Computed values

| Compound | Space group | Theory | Result | experiment |
|---|---|---|---|---|
| KAgMgCl6 | C2 | r2SCAN+rVV10 | principal component of the electric field gradient at the potassium site -0.95 ×10²¹ V/m²; EFG asymmetry (K) 0.81; K quadrupolar coupling constant CQ (absolute value) 1.39 MHz; highest nuclear quadrupole resonance frequency of potassium 0.768 MHz; principal component of the electric field gradient at the silver site -16.3 ×10²¹ V/m²; EFG asymmetry (Ag) 0.00 | - |
| SrBi2ZrO6 | R3, no. 146 | r²SCAN | E above hull 92 meV per atom; atomisation energy per atom 5.26 eV/atom; ρ_calc 7.25 g/cm3; formation energy with SOC -2.254 eV/atom | - |
| Y2Ni3CuGa4 | P-4m2, no. 115 | r²SCAN | perceptual lightness L* 79; a* (CIELAB colour) 4; CIE b* 9; chroma in the CIE L*a*b* colour space 10 | - |
| C19H13N | P-1, no. 2 | r2SCAN+rVV10 | first-neighbor distance r(C–H) 1.08 Å; first-neighbor distance r(C–N) 1.32 Å; dNN(C–C) 1.37 Å | - |
| K4LiNp3O12 | Im-3m | r²SCAN | shear modulus of elasticity 44.3 GPa; E 112 GPa; Poisson's coefficient ν 0.27; ρ_calc 5.77 g/cm3; bulk modulus −V(∂P/∂V) 80.2 GPa; universal anisotropy 0.33 | - |
| Ho2Zn17 | R-3m, no. 166 | r²SCAN | volume per atom 15.3 Å³/atom | volume 16.00 Å³/atom (diffraction) |
| Y3FeGa3Sn2 | P-62m, no. 189 | r²SCAN | ωp 1.36 eV; rms band velocity at the Fermi level 2.30 ×10⁵ m/s; product of resistivity and mean free path 67.1 ×10⁻¹⁶ Ω m²; minimum plasma frequency 1.27 eV; plasma frequency along the direction where it is highest 1.52 eV; ρ × λ (best axis) 50.2 ×10⁻¹⁶ Ω m² | - |
| Ta6MnGa2 | P-62m | r²SCAN | real part of the dielectric constant at a wavelength of 633 nm 5.9; imaginary permittivity ε″ at 633 nm 27 | - |
| SrTi(AsO4)2 | C2/m, no. 12 | HSE | calculated direct gap Eg^dir 4.16 eV; bandgap calculated with spin–orbit coupling (SOC) 4.16 eV | - |
| Zr2NbGe6 | C222, no. 21 | r²SCAN | product of resistivity and electron mean free path along the least favourable axis 20.8 ×10⁻¹⁶ Ω m² | - |
| HgCdS2 | P-4m2, no. 115 | r2SCAN+rVV10 | rate of change of the band gap with pressure 27.9 meV/GPa; calculated band-gap deformation potential dE_g/d ln V -1.75 eV; calculated dE_g^dir/d ln V -1.75 eV; bulk modulus −V(∂P/∂V) 62.6 GPa | - |
| Zn3(BO3)(PO4) | Cm, no. 8 | r²SCAN | rate of change of the band gap with pressure 39.1 meV/GPa; calculated band-gap deformation potential dE_g/d ln V -4.02 eV; calculated dE_g^dir/d ln V -3.52 eV; bulk modulus −V(∂P/∂V) 103 GPa | - |